DFT results

When rutile TiO2 [P42/mnm, No. 136] is calculated with GGA-PBEsol, the volume per atom is 10 Å^3/atom. As measured, it has a volume of 10.40 Å³/atom (diffraction).
We ran GGA-PBEsol on monoclinic NbTaNa2O6 [Pm, No. 6] and found that its volume per atom is 12 Å^3/atom.
We ran GGA-PBEsol on rhombohedral InScY6N8 [R-3m, No. 166] (-3% biaxial strain in the (10-10) plane) and found that its volume per atom is 13 Å^3/atom.
When trigonal GaInNAs [P3m1, No. 156] (+2.4% uniaxial strain along [1-100]) is calculated with AM05, the volume per atom is 19 Å^3/atom.
When chalcopyrite AgInS2 [I-42d] is calculated with GGA-PBE, the volume per atom is 25 Å^3/atom. In experiments on it, the volume is 24.16 Å³/atom (diffraction).
We ran GGA-PBEsol on cubic Zn2Sr [Fd-3m, No. 227] and found that its volume per atom is 22 Å^3/atom. When Zn2Sr (Imma) is measured, the volume is 24.28 Å³/atom (diffraction).
When orthorhombic ReW [Cmmm, No. 65] is calculated with GGA-PBE, the volume per atom is 16 Å^3/atom.
We ran GFN1-xTB (tight binding) on trigonal Al3P2As [P3m1, No. 156] and found that its volume per atom is 21 Å^3/atom.
When triclinic Ti2CuMnY4O12 [P-1, No. 2] is calculated with MACE-MPA-0 (machine-learned potential), the volume per atom is 12 Å^3/atom.
When monoclinic HfCdSi2O7 [C2, No. 5] (-1.6% biaxial strain in the (100) plane) is calculated with PET-OMat-S (machine-learned potential), the volume per atom is 12 Å^3/atom.
When monoclinic PtIr [C2/m, No. 12] (at 4 GPa) is calculated with CHGNet 0.3.0 (machine-learned potential), the volume per atom is 15 Å^3/atom.
We ran revPBE+D3(BJ) on anatase-type SnO2 [I41/amd] (-1.2% biaxial strain in the (001) plane) and found that its volume per atom is 14 Å^3/atom. Experimentally, unstrained SnO2 (P42/mnm) has a volume of 11.92 Å³/atom (diffraction).
We ran GGA-PBEsol on tetragonal MoHfO5 [I4mm, No. 107] (at 2.5 GPa) and found that its volume per atom is 19 Å^3/atom.
We ran PET-OMat-S (machine-learned potential) on monoclinic Ta6CN2 [C2/m, No. 12] (-2.4% biaxial strain in the (001) plane) and found that its volume per atom is 13 Å^3/atom.
We ran MACE-MPA-0 (machine-learned potential) on trigonal ordered Sc0.5Al0.5N [P3m1, No. 156] and found that its volume per atom is 12 Å^3/atom.
We ran PBE+D3(BJ) on trigonal ordered In0.5Ga0.5Se [P-3m1, No. 164] and found that its volume per atom is 27 Å^3/atom.
We ran PET-MAD-S 1.6+D3(BJ) (machine-learned potential) on Cd2SeTe [R3m] (+1% biaxial strain in the (0001) plane) and found that its volume per atom is 32 Å^3/atom.
We ran LDA on rhombohedral Sn2Si3C4Ge [R3m, No. 160] and found that its volume per atom is 14 Å^3/atom.
We ran r2SCAN+rVV10 on cubic In3Zr [Pm-3m, No. 221] and found that its volume per atom is 22 Å^3/atom.
When monoclinic Pt3Ir5Mo7W [Pm, No. 6] (-1% uniaxial strain along [001]) is calculated with GGA-PBEsol, the volume per atom is 15 Å^3/atom.
We ran LDA on rock-salt ZrN [Fm-3m, No. 225] and found that its volume per atom is 12 Å^3/atom. Experiment gives it a volume of 11.99 Å³/atom (diffraction).
We ran r2SCAN+rVV10 on tetragonal AuPt [P4/mmm, No. 123] (-1% biaxial strain in the (110) plane) and found that its volume per atom is 16 Å^3/atom.
When tetragonal SnHfSi2O8 [I-4m2, No. 119] (+1% biaxial strain in the (110) plane) is calculated with MACE-MPA-0 (machine-learned potential), the volume per atom is 11 Å^3/atom.
We ran r²SCAN on tetragonal Ni2LaBaO6 [P4/mmm, No. 123] and found that its volume per atom is 11 Å^3/atom.
When W3Mo2CrN6 [C2/m] (+2.4% biaxial strain in the (001) plane) is calculated with MACE-MPA-0 (machine-learned potential), the volume per atom is 10 Å^3/atom.
When monoclinic Ge2SiN4 [P21/m, No. 11] is calculated with PET-OMAD-S+D3(BJ) (machine-learned potential), the volume per atom is 12 Å^3/atom.
When cubic ZnCa3Se4 [Pm-3m, No. 221] is calculated with SevenNet-0 (machine-learned potential), the volume per atom is 25 Å^3/atom.
When HgZnSe2 [P63mc] is calculated with vdW-DF2, the volume per atom is 30 Å^3/atom.
When orthorhombic Al5Fe2Ge5 [Cmcm, No. 63] is calculated with GGA-PBE, the volume per atom is 16 Å^3/atom.
We ran GGA-PBEsol on orthorhombic RuTaSi [Ima2, No. 46] (-1% biaxial strain in the (001) plane) and found that its volume per atom is 14 Å^3/atom.
We ran GGA-PBE on trigonal RuSc5N6 [P-3m1, No. 164] and found that its volume per atom is 11 Å^3/atom.
When GdAuAl [Pnma] is calculated with PBE+U, the volume per atom is 22 Å^3/atom.